{"compound": "CeN", "space_group": "Fm-3m", "method": "rev-vdW-DF2", "lattice parameter along the a axis [Å]": 5.034, "experiment": "a = 5.018 Å (pure and stoichiometric)"}
{"compound": "CsSCN", "space_group": "Pnma, #62", "method": "optB86b-vdW", "lattice parameter along the a axis [Å]": 7.924, "lattice parameter b [Å]": 6.201, "unit-cell parameter c [Å]": 8.331, "experiment": "a = 7.978, b = 6.332, c = 8.332 Å (diffraction, on the paper's own axes)"}
{"compound": "chalcopyrite CdSnP2", "space_group": "I-42d, #122", "method": "B3LYP", "lattice parameter along the a axis [Å]": 6.022, "unit-cell parameter c [Å]": 11.783, "experiment": "a = 5.901, c = 11.514 Å (chalcopyrite, 298 K)"}
{"compound": "Re4Si7", "space_group": "Cm", "method": "RPBE", "lattice parameter along the a axis [Å]": 23.366, "lattice parameter b [Å]": 3.170, "unit-cell parameter c [Å]": 8.371, "β [°]": 92.82}
{"compound": "CaMn2O4", "space_group": "Pbcm, #57", "method": "optB88-vdW", "lattice parameter along the a axis [Å]": 3.181, "lattice parameter b [Å]": 9.937, "unit-cell parameter c [Å]": 9.686, "experiment": "a = 3.149, b = 9.98, c = 9.66 Å (280 K, diffraction, on the paper's own axes)"}
{"compound": "KZn4(BO3)3", "space_group": "P2/c, #13", "method": "vdW-DF2", "lattice parameter along the a axis [Å]": 7.058, "lattice parameter b [Å]": 5.102, "unit-cell parameter c [Å]": 12.790, "β [°]": 93.38}
{"compound": "D03 Fe3Al", "method": "r2SCAN+D3", "lattice parameter along the a axis [Å]": 5.756, "experiment": "a = 5.792 Å (BiF3 type (D03))"}
{"compound": "monoclinic CaSi2O5", "method": "DFT-LDA", "lattice parameter along the a axis [Å]": 6.281, "lattice parameter b [Å]": 8.319, "unit-cell parameter c [Å]": 6.510, "β [°]": 113.29, "experiment": "a = 6.342 Å (single crystal, single-crystal X-ray diffraction at room pressure, on the paper's own axes)"}
{"compound": "FeSO4", "space_group": "Pnma, #62", "method": "AM05", "lattice parameter along the a axis [Å]": 8.730, "lattice parameter b [Å]": 6.685, "unit-cell parameter c [Å]": 4.851, "experiment": "a = 8.704, b = 6.801, c = 4.787 Å (293 K, diffraction, on the paper's own axes)"}
{"compound": "CaTiSiO5", "space_group": "C2/c, #15", "method": "BLYP", "lattice parameter along the a axis [Å]": 6.741, "lattice parameter b [Å]": 8.819, "unit-cell parameter c [Å]": 7.187, "β [°]": 114.35}
{"compound": "B1 ZrC", "method": "BLYP", "lattice parameter along the a axis [Å]": 4.761, "experiment": "a = 4.7 Å"}
{"compound": "ZnMn2O4", "space_group": "I41/amd", "method": "vdW-DF3-opt2", "lattice parameter along the a axis [Å]": 5.705, "unit-cell parameter c [Å]": 9.253, "experiment": "a = 8.092 Å (tetragonally distorted spinel)"}